URu2Si2 (I4/mmm): calculated and measured properties

C44
- measured: 97.2 GPa (4.2 K, ultrasonic sound velocity)
- measured: 101.8 GPa (20 K, resonant ultrasound spectroscopy)
- calculated, DFT (r2SCAN): 87.1 GPa

C33
- measured: 307.4 GPa (20 K, resonant ultrasound spectroscopy)
- measured: 313 GPa (ThCr2Si2-type body-centered tetragonal, ultrasonic sound velocity)
- calculated, DFT (r2SCAN): 286 GPa

C13
- measured: 112.8 GPa (20 K, resonant ultrasound spectroscopy)
- calculated, DFT (r2SCAN): 92.7 GPa

Lattice constant a
- measured: 4.129 Å (diffraction)
- measured: 4.13 Å
- measured: 4.128 Å (ThCr2Si2 type, 294 K)
- measured: 4.196 Å (diffraction)
- calculated, B3LYP: 4.221 Å
- calculated, hybrid DFT (HSE06): 4.156 Å
- calculated, PBE0: 4.157 Å
- calculated, PBE+D3: 4.109 Å
- calculated, r2SCAN+D3: 4.146 Å
- calculated, DFT (r2SCAN): 4.165 Å
- calculated, SCAN: 4.149 Å
- calculated, DFT-PBE: 4.151 Å
- calculated, revTPSS: 4.11 Å
- calculated, DFT (LDA): 4.072 Å
- calculated, DFT-PBEsol: 4.101 Å
- calculated, r2SCAN+D4: 4.153 Å
- calculated, revPBE+D3: 4.088 Å
- calculated, BEEF-vdW: 4.174 Å

Lattice constant c
- measured: 9.575 Å (diffraction)
- measured: 9.582 Å (body-centred tetragonal, 4.2 K, quoted earlier experiment)
- measured: 9.559 Å (diffraction)
- measured: 9.745 Å (diffraction)
- calculated, PBE+D3: 9.469 Å
- calculated, r2SCAN+rVV10: 9.52 Å
- calculated, HSE06+D3: 9.369 Å
- calculated, DFT (LDA): 9.406 Å
- calculated, rVV10: 9.626 Å
- calculated, B3LYP: 9.653 Å
- calculated, DFT-PBE: 9.569 Å
- calculated, hybrid DFT (HSE06): 9.517 Å
- calculated, PBE0: 9.526 Å
- calculated, RPBE: 9.626 Å
- calculated, DFT-PBEsol: 9.474 Å
- calculated, DFT (r2SCAN): 9.554 Å
- calculated, HSEsol: 9.45 Å
- calculated, r2SCANh: 9.543 Å

Volume
- measured: 17.16 Å³/atom (diffraction)
- measured: 16.32 Å³/atom (diffraction)
- calculated, DFT-PBEsol: 15.93 Å³/atom
- calculated, RPBE: 16.79 Å³/atom
- calculated, hybrid DFT (HSE06): 16.44 Å³/atom
- calculated, MS2: 16.08 Å³/atom
- calculated, BLYP: 17.38 Å³/atom
- calculated, optB86b-vdW: 16.26 Å³/atom
- calculated, PBE0: 16.46 Å³/atom
- calculated, DFT-PBE: 16.49 Å³/atom
- calculated, HSEsol: 16.1 Å³/atom
- calculated, optB88-vdW: 16.59 Å³/atom
- calculated, DFT (LDA): 15.6 Å³/atom
- calculated, r2SCAN+D3: 16.33 Å³/atom
- calculated, DFT (r2SCAN): 16.57 Å³/atom
- calculated, PBE+D3: 15.99 Å³/atom